Benchmark for La10Ga5Cl4 (I4/mcm)

Volume: calculated: r²SCAN+rVV10 27.09 Å³/atom | lab: 27.30 Å³/atom (diffraction)